Computed values

HSE06 run on Ca2SnO4 (space group I4/mmm), at 16 GPa (remark: doubtful: two programs disagree under PBEsol) finished: stiffness matrix element C11 = 378.4 GPa, isotropic Poisson ratio (VRH) = 0.305, longitudinal sound speed in the polycrystalline material = 8.051 km/s
r2SCAN run on Rb2TiWN4 (space group I-4), keeping the K2TiWN4 lattice finished: stiffness matrix element C11 = 152.4 GPa, stiffness matrix element C12 = 55.69 GPa, stiffness matrix element C13 = 64.45 GPa, stiffness matrix element C33 = 98.86 GPa, stiffness matrix element C44 = -113.5 GPa
PET-OMat-S (machine-learned potential) run on YbAu2 (space group P6/mmm) finished: stiffness matrix element C11 = 159.4 GPa, stiffness matrix element C12 = 159.5 GPa, stiffness matrix element C13 = 48.10 GPa, stiffness matrix element C33 = 105.9 GPa, stiffness matrix element C44 = 16.11 GPa
PBEsol run on InGa3N3Sb (space group P3m1) (remark: doubtful: the cell is unstable against strain in DFT) finished: stiffness matrix element C11 = 176.0 GPa, stiffness matrix element C12 = 68.77 GPa, stiffness matrix element C13 = 24.40 GPa, stiffness matrix element C33 = 72.19 GPa, stiffness matrix element C44 = -24.38 GPa
PBEsol run on BaIn6Sn2 (space group P4/mmm) finished: stiffness matrix element C11 = 37.73 GPa, stiffness matrix element C12 = 42.91 GPa, stiffness matrix element C13 = 35.71 GPa, stiffness matrix element C33 = 60.72 GPa, stiffness matrix element C44 = 11.65 GPa
MACE-MPA-0 (machine-learned potential) run on Zr8Ni (space group I4/mmm) finished: stiffness matrix element C11 = 51.86 GPa, stiffness matrix element C12 = 134.9 GPa, stiffness matrix element C13 = 75.26 GPa, stiffness matrix element C33 = 118.0 GPa, stiffness matrix element C44 = 32.10 GPa
MACE-MPA-0+D3(BJ) (machine-learned potential) run on La3Y2LuO9 (space group P3m1) finished: stiffness matrix element C11 = 193.0 GPa, stiffness matrix element C12 = 144.7 GPa, stiffness matrix element C13 = 93.07 GPa, stiffness matrix element C33 = 159.3 GPa, stiffness matrix element C44 = 67.84 GPa
PET-OMAD-S (machine-learned potential) run on SrHgAs (space group P-6m2) (remark: doubtful: the cell is unstable against strain in DFT) finished: stiffness matrix element C11 = 51.82 GPa, stiffness matrix element C12 = 72.14 GPa, stiffness matrix element C13 = 17.96 GPa, stiffness matrix element C33 = 58.15 GPa, stiffness matrix element C44 = 16.19 GPa
PBEsol run on cubic niobium-tin (remark: doubtful: the cell is unstable against strain in DFT) finished: stiffness matrix element C11 = 103.0 GPa, stiffness matrix element C12 = 213.0 GPa, stiffness matrix element C44 = 7.45 GPa; vs expt.: C11 253.8 GPa (single crystal, 300 K, ultrasonic velocity), C12 112.4 GPa (single crystal, 300 K, ultrasonic velocity), C44 39.6 GPa (single crystal, 300 K, 24.5 at.% Sn, ultrasonic)
r2SCAN run on AuCuO2 (space group R-3m) (remark: doubtful: the cell is unstable against strain in DFT) finished: stiffness matrix element C11 = -1014 GPa, stiffness matrix element C12 = 1283 GPa, stiffness matrix element C13 = 111.8 GPa, stiffness matrix element C33 = 236.8 GPa, stiffness matrix element C44 = -49.24 GPa
SevenNet-l3i5 (machine-learned potential) run on NiAu2In3 (space group P3m1) finished: stiffness matrix element C11 = 44.53 GPa, stiffness matrix element C12 = 48.53 GPa, stiffness matrix element C13 = 64.97 GPa, stiffness matrix element C33 = 96.82 GPa, stiffness matrix element C44 = -5.68 GPa
PET-OMat-S (machine-learned potential) run on PdCoNi2Ge2 (space group P-6m2) finished: stiffness matrix element C11 = 199.3 GPa, stiffness matrix element C12 = 248.5 GPa, stiffness matrix element C13 = 98.81 GPa, stiffness matrix element C33 = 253.7 GPa, stiffness matrix element C44 = 20.81 GPa
MACE-MPA-0 (machine-learned potential) run on Sc2FeTl4Sn2 (space group I4/mmm), keeping the Sc2FeAl4Sn2 lattice finished: stiffness matrix element C11 = 249.5 GPa, stiffness matrix element C12 = 149.0 GPa, stiffness matrix element C13 = 145.9 GPa, stiffness matrix element C33 = 299.8 GPa, stiffness matrix element C44 = -181.4 GPa
rigid-ion Morse (force field) run on MgSc2SnO6 (space group P-6m2) finished: stiffness matrix element C11 = 103.5 GPa, stiffness matrix element C12 = 318.4 GPa, stiffness matrix element C13 = 90.34 GPa, stiffness matrix element C33 = 200.2 GPa, stiffness matrix element C44 = 53.98 GPa
MACE-MPA-0 (machine-learned potential) run on In3Al3N2As4 (space group P3m1) finished: stiffness matrix element C11 = -8.17 GPa, stiffness matrix element C12 = 155.0 GPa, stiffness matrix element C13 = 55.20 GPa, stiffness matrix element C33 = 152.2 GPa, stiffness matrix element C44 = 16.76 GPa
PET-OMAD-S (machine-learned potential) run on PtTi7 (space group Fm-3m) finished: stiffness matrix element C11 = 93.44 GPa, stiffness matrix element C12 = 140.7 GPa, stiffness matrix element C44 = 33.04 GPa